Calculated properties

Pt3Al3BC (space group Amm2, no. 38), cell parameters taken from Pt3In3BC by PBE (remark: doubtful) => N(E) within ~0.2 eV of E_F 0.343 states/eV per atom
siderite (FeCO3) (space group R-3c, no. 167), -3% uniaxial strain parallel to [1-100] by PBEsol => N(E) within ~0.2 eV of E_F 0.884 states/eV per atom, spin polarization P close to the Fermi level -100 %, max. atomic spin moment m_s 3.374 μ_B, elastic strain energy 3.368 meV atom⁻¹, uniaxial stress (+ tensile, − compressive) -3.928 GPa; vs experiment: unstrained FeCO3 (calcite type, R-3c): ordered moment = 5 μB (for Fe, neutron diffraction)
GaBSb2 (space group R3m) by LDA => N(E) within ~0.2 eV of E_F 0.051 states/eV per atom
SnSiGe2 (space group R3m, no. 160), -0.8% uniaxial strain parallel to [0001] by revTPSS => N(E) within ~0.2 eV of E_F 0.046 states/eV per atom, elastic strain energy 0.590 meV atom⁻¹, uniaxial stress (+ tensile, − compressive) -0.965 GPa
Pb2FeTaO6 (space group Pmm2, no. 25), under biaxial strain of +2% in the (010) plane by PBEsol (remark: not the ground state) => N(E) within ~0.2 eV of E_F 0.181 states/eV per atom, spin polarization P close to the Fermi level -50.53 %, max. atomic spin moment m_s 3.669 μ_B; vs experiment: unstrained Pb2FeTaO6 (alloy, R3m): ordered moment = 3.08 μB (for Fe, 10 K, neutron powder diffraction)
HNiO2 (space group Cmcm, no. 63) by LDA => N(E) within ~0.2 eV of E_F 0.315 states/eV per atom
Bi2RuFeO6 (space group R3, no. 146), +3.6% uniaxial strain parallel to [0001] by PBE => N(E) within ~0.2 eV of E_F 0.623 states/eV per atom, spin polarization P close to the Fermi level -10.81 %, max. atomic spin moment m_s 3.606 μ_B
WNbS4, sheet by revPBE => N(E) within ~0.2 eV of E_F 0.440 states/eV per atom